{"formula": "ordered In0.5Ga0.5S0.5Se0.5", "sg": "Cm, no. 8", "case": "Sb_S, 1/9 substitution", "xc": "PBE+D3(BJ)", "lattice parameter a [Å]": 11.08, "cell parameter along the b axis [Å]": 3.916, "lattice constant c [Å]": 4.598, "⟨dNN⟩ (dopant site, 3-fold coordination) [Å]": 2.812, "volumetric strain based on volume per atom [%]": 1.378}
{"formula": "Ti5CN4", "sg": "C2/m, no. 12", "case": "neutral C_N (site 2 of 2), 30-atom simulation cell", "xc": "DFT-r2SCAN", "mean radial shift ⟨Δr⟩ of the defect's first neighbours (negative if inward) [Å]": -0.016, "largest atomic shift in the host crystal [Å]": 0.027}
{"formula": "ordered W0.25Mo0.75Te2", "sg": "Pm, no. 6", "case": "Sb_Te (site 1 of 8), 1/16 substitution", "xc": "rev-vdW-DF2", "electronic density of states near the Fermi level (within about 0.4 eV) [states/eV per atom]": 0.356}
{"formula": "2H-WS2", "case": "ultrathin sheet, 2L", "xc": "revTPSS", "ionization potential [eV]": 5.39, "measured": "WS2 (R3m): ionisation energy = 5.74 eV (film, 1 layer)"}
{"formula": "(010) ordered Ge0.5SiSn0.5C surface", "sg": "Cm, no. 8", "case": "film 5.2 angstroms in thickness", "xc": "DFT-PBE", "calculated E_gap [eV]": 0.00}
{"formula": "A15 V3Co", "xc": "DFT-r2SCAN", "electronic density of states near the Fermi level (within about 0.4 eV) [states/eV per atom]": 0.848}
{"formula": "SrC2N2S2", "sg": "C2/c", "xc": "DFT-PBEsol", "average bond length from Sr to its 4 closest atoms [Å]": 2.642}
{"formula": "(100) Ga2AlAs3 surface", "sg": "Imm2, no. 44", "case": "film 6.0 angstroms in thickness", "xc": "HSE06@PBE", "calculated minimum direct energy gap [eV]": 1.442}
{"formula": "(100) CoPdNiSi6 surface", "sg": "Imm2, no. 44", "case": "film 5.7 angstroms in thickness", "xc": "MACE-MPA-0 (machine-learned potential)", "surface energy γ [J/m^2]": 1.22}
{"formula": "Cu3In2GaS3Se3", "sg": "P31m, no. 157", "xc": "PET-MAD-S 1.6 (machine-learned potential)", "volume per atom [Å^3/atom]": 22.1}
{"formula": "Ti2ZnSn", "sg": "Pmmm, no. 47", "xc": "DFT-r2SCAN", "electronic density of states near the Fermi level (within about 0.4 eV) [states/eV per atom]": 0.679}
{"formula": "CoNi3Si4", "sg": "Pm", "case": "Fe substituting for Co, under +2% of biaxial strain in the (100) plane (on the ordered crystal's own axes), 1 in 4", "xc": "DFT (LDA)", "electronic density of states near the Fermi level (within about 0.4 eV) [states/eV per atom]": 0.326}
{"formula": "SnO2", "case": "slab cut parallel to the (110) plane, ~7 Å thick, outermost Sn replaced by Hf", "xc": "DFT-PBE", "ionization potential [eV]": 6.06}
{"formula": "D019 Mg3Sn", "xc": "MACE-MPA-0 (machine-learned potential)", "remark": "without LO-TO splitting", "maximum zone-center phonon frequency (no LO-TO splitting) [1/cm]": 215}
{"formula": "Zn6MoWN8", "sg": "Pm", "xc": "GLLB-SC", "direction-averaged hole mass mh (harmonic mean) [m0]": 1.276}
{"formula": "AgAl", "sg": "P-6m2, no. 187", "xc": "DFT-r2SCAN", "electronic density of states near the Fermi level (within about 0.2 eV) [states/eV per atom]": 0.231, "average Fermi velocity [10⁵ m/s]": 10.40}